Calculated properties

At the DFT-r2SCAN level, W3Ge (space group #129) shows a formation energy of 0.06 eV/atom.

According to r2SCAN+rVV10, Ac4Si2AsO8Br (space group #11) has a formation energy of -3.29 eV/atom.

At the r2SCAN+rVV10 level, Nb5S8F2 (space group R3m) shows a formation energy of -1.59 eV/atom.

At the r2SCAN+rVV10 level, Li6AcSb3 (space group R-3m) shows a formation energy of -0.90 eV/atom.

At the r2SCAN+rVV10 level, BaSb2P (space group C2/m) shows a formation energy of -0.64 eV/atom.

According to DFT-HSE06, Rb2Sn2O3 (space group #166) has a formation energy of -1.40 eV/atom.

According to DFT-r2SCAN, YScCu2Zn2P4 (space group #156) has a formation energy of -0.86 eV/atom.

At the r2SCAN+rVV10 level, PbS (space group #128) shows a formation energy of -0.60 eV/atom. Measurements on PbS (Fm-3m) find a formation enthalpy of -100.4 kJ/mol (298 K).

According to r2SCAN+rVV10, MgInAlP2Se (space group Pc) has a formation energy of -0.80 eV/atom.

At the DFT-HSE06 level, Bi4Ti3O12 (space group #9) shows a formation energy of -2.12 eV/atom.

At the DFT-r2SCAN level, Ca9Ge2S8 (space group #11) shows a formation energy of -2.12 eV/atom.

According to DFT-r2SCAN, Ta2WSi2N6 (space group #63) has a formation energy of -0.87 eV/atom.

At the DFT-r2SCAN level, CaGdTl2 (space group #123) shows a formation energy of -0.49 eV/atom.

At the r2SCAN+rVV10 level, CoGaS3 (space group #164) shows a formation energy of -0.59 eV/atom.

At the DFT-r2SCAN level, AgVMoTeO8 (space group #2) shows a formation energy of -1.71 eV/atom.

At the DFT-r2SCAN level, GaO (space group #12) (spin polarization neglected) shows a formation energy of -1.54 eV/atom.

At the r2SCAN+U level, double perovskite La2MgGeO6 shows a formation energy of -3.21 eV/atom.

According to DFT-r2SCAN, MnP-type RhGe has a formation energy of -0.56 eV/atom. In the lab, it shows a formation enthalpy of -110 kJ/mol (by direct synthesis calorimetry).

At the DFT-r2SCAN level, TiPd3 (space group #139) shows a formation energy of -0.62 eV/atom. When TiPd3 (P63/mmc) is measured, the formation enthalpy is -260 kJ/mol (powder, direct synthesis calorimetry).

According to DFT-r2SCAN, CsPd2Rh2O8 (space group #84) has a formation energy of -0.89 eV/atom.

At the DFT-r2SCAN level, ThHfN2Te (space group I-4m2) shows a formation energy of -1.83 eV/atom.

According to r2SCAN+rVV10, Ba4As2Te (space group #122) has a formation energy of -1.61 eV/atom.

At the HSE06+D3 level, LiInTe2 (space group #122) shows a formation energy of -0.71 eV/atom.

According to DFT-r2SCAN, W3B (space group Cmcm) has a formation energy of -0.12 eV/atom.